Ge2WCrTe6, sheet, +4.8% biaxial strain in its plane
functional: PW91
density of states within about 0.2 eV of the Fermi energy: 0.761 states/eV per atom
spin polarization around the Fermi energy: 9.26 %
largest atomic spin magnetic moment: 3.072 μB

Ta2CoCu [P4/mmm]
functional: PET-OMat-S (machine-learned potential)
V/N: 14.6 Å³/atom

zinc-blende InP, +2.4% biaxial strain in the (001) plane, other dimensions held
functional: Vashishta (force field)
remark: without LO-TO splitting
highest phonon wavenumber at q = 0 (without LO–TO splitting): 285 1/cm
experimental value: unstrained InP (zinc blende, F-43m): highest zone-centre phonon 305 cm⁻¹ (single crystal, 300 K, Raman scattering)

Mg5Cd3S8 [P-4]
functional: HSE06
theoretical energy gap: 3.59 eV

W$_{2}$MoO$_{9}$ [No. 65]
functional: revTPSS
remark: doubtful: the gap is so narrow that the bands may be inverted
electron effective mass: 0.21 m_0

CdMnTe2 [R-3m]
functional: RPBE
magnetization M: 0.00 μB/atom

ordered PbZr$_{0.5}$Ti$_{0.5}$O$_{3}$ [No. 25], -2.25% biaxial strain in the (001) plane, other dimensions held
functional: PBE
strain energy: 13.51 meV per atom
mean in-plane normal stress in the tension-positive convention: -7.079 GPa

ordered NiGe$_{0.5}$Si$_{0.5}$ [No. 11]
functional: MACE-MPA-0 (machine-learned potential)
V/N: 12.9 Å³/atom

RhCoPt2 [C2/m], -2% uniaxial strain along [001]
functional: PBEsol
longest center-to-vertex distance in the Pt coordination polyhedron: 2.717 Å
average strain perpendicular to the loading direction: 0.605 %

Nb [Im-3m]
functional: PBEsol
C$_{44}$: 18.26 GPa
Poisson's ratio (Voigt–Reuss–Hill average): 0.422
aggregate compressional wave velocity V$_{P}$: 5.043 km s⁻¹
v$_{t}$ (polycrystal): 1.854 km s⁻¹
θ$_{D}$ from the mean sound velocity: 241.8 K
experimental value: C44 28.4 GPa (bcc), Poisson's ratio 0.397 (bcc, 298 K), longitudinal speed of sound 4.92 km/s (polycrystal, 293 K), transverse speed of sound 2.1 km/s (polycrystal, 293 K), Debye temperature 275 K (bcc, calorimetric, approximate)

Lu$_{4}$Ti$_{3}$O$_{12}$ [No. 148], -3% biaxial strain in the (0001) plane
functional: PBE0
theoretical direct band gap: 5.550 eV

MgCrNiO$_{4}$ [No. 59]
functional: PBE+U
magnetization M: 0.57 μB/atom

orthorhombic LaInO$_{3}$ [No. 62]
functional: PBEsol
V/N: 13.9 Å³/atom
experimental value: volume 13.97 Å³/atom (295 K, diffraction)

ReNCl$_{4}$ [No. 79], +1.6% uniaxial strain along [001]
functional: rev-vdW-DF2
theoretical energy gap: 0.85 eV

CdAl2SiO6 [P-3m1]
functional: MACE-MPA-0+D3(BJ) (machine-learned potential)
V/N: 10.8 Å³/atom

Ti$_{4}$NbN$_{5}$ [No. 87], -1.5% biaxial strain in the (001) plane
functional: GFN1-xTB (tight binding)
V/N: 8.4 Å³/atom

ZnSiPAs [No. 160]
functional: vdW-DF-cx
V/N: 20.8 Å³/atom

PbZn$_{5}$S$_{6}$ [No. 156]
functional: PBEsol
theoretical energy gap: 0.52 eV

ordered W$_{0.5}$Mo$_{0.5}$N [No. 51], +2.4% biaxial strain in the (010) plane, other dimensions held
functional: PBE
average nearest-neighbor distance ⟨d$_{NN}$⟩: 2.217 Å
shortest Mo–neighbor distance in the first coordination shell: 2.234 Å
longest center-to-vertex distance in the Mo coordination polyhedron: 2.248 Å

HfTi2Se6, sheet, +2.4% uniaxial strain in its plane, at right angles to a shortest lattice vector, other dimensions held
functional: HSEsol
remark: doubtful: the step to a band edge, which was taken from another method's bands, may not hold here
theoretical energy gap: 0.29 eV

HfTe2, sheet
functional: MACE-MPA-0 (machine-learned potential)
lowest q = 0 optical phonon frequency ν$_{opt}$ (minus sign if imaginary): 96.11 1/cm

Ti$_{2}$GaSeS$_{2}$ [No. 5], +2.4% uniaxial strain along [010]
functional: PBEsol
V/N: 16.4 Å³/atom

Al2B2N3Sb [P3m1]
functional: PBEsol
ΔH$_{f}$: -0.45 eV per atom

HfVO$_{4}$ [No. 119]
functional: LAK
remark: doubtful: it includes the strain energy of another functional's geometry
ΔE (vs. P21/c phase): 33.24 meV per atom